DFT results

[PBEsol] TiGa2Al2O8 (C2/m): volume = 10.8 Å³ per atom
[PBEsol] ordered Sc0.5In0.25Al0.25N (Pm), ε_[010] = +1%, uniaxial: lowest optical phonon at the zone centre (negative if imaginary) = 115.1 cm⁻¹, mean electronic relative permittivity = 6.493, long-wavelength refractive index (mean over directions) = 2.548
[PET-OMat-S+D3(BJ) (machine-learned potential)] Sb2S3 (P21/c) (remark: doubtful: it relaxed to a cell whose proportions differ from the given one's by over 8%): volume = 23.8 Å³ per atom [experiment: Sb2S3 (Pnma): volume 24.37 Å³/atom (diffraction)]
[r2SCAN+rVV10] AuCo2MnN (P4/mmm): formation energy = -0.24 eV per atom
[MGGAC] PdKNaH2 (I4mm) (remark: doubtful: the gap is so narrow that the bands may be inverted): hole mass (harmonic mean over directions) = 0.526 m_e
[vdW-DF-cx] As4Se3 (R-3m), at 1.5 GPa: calculated band gap = 0.00 eV
[PET-OMAD-S (machine-learned potential)] Al6CuRh (Fm-3m): shear modulus (Hill average) = 29.33 GPa, Young's modulus (Hill average) = 81.67 GPa, elastic constant C11 = 183.3 GPa, elastic constant C12 = 97.50 GPa, elastic constant C44 = 22.64 GPa, Poisson's ratio (Hill average) = 0.392
[PBEsol] NaCuSe (P63/mmc): elastic constant C44 = 14.00 GPa, Poisson's ratio (Hill average) = 0.277, longitudinal speed of sound in a polycrystal = 3.997 km/s, transverse speed of sound in a polycrystal = 2.220 km/s, elastic Debye temperature = 272.4 K
[HSE06] L21 AlPd2Zr, +3% biaxial strain parallel to (001), zero out-of-plane strain: mean Fermi velocity = 4.910 10⁵ m/s, energy relative to the unstrained cell = 28.95 meV/atom, mean in-plane stress, positive in tension = 8.653 GPa
[r2SCAN] RbK5OTe2 (I4mm): formation energy = -1.20 eV per atom
[r2SCAN] B2 RuV (Pm-3m): formation energy = -0.28 eV per atom
[optB88-vdW] InAgPdPt (Pmmm): calculated band gap = 0.00 eV
[HSE06] SnIr3Ti3Li3Si2 (Imm2), +1.5% (100) biaxial strain: lowest optical phonon at the zone centre (negative if imaginary) = 103.0 cm⁻¹
[WC] Si2CGe (P-4m2), -1% uniaxial strain along [100]: density of states within about 0.2 eV of the Fermi level = 0.107 states/eV per atom
[PET-OMat-S (machine-learned potential)] InSc2Mg (P4/mmm): formation energy = -0.30 eV per atom
[PBEsol] Al5Hf (Cmmm), uniaxial [001] strain of +2%, laterally clamped: density of states within about 0.2 eV of the Fermi level = 0.542 states/eV per atom, energy relative to the unstrained cell = 2.842 meV/atom, uniaxial stress, positive in tension = 2.687 GPa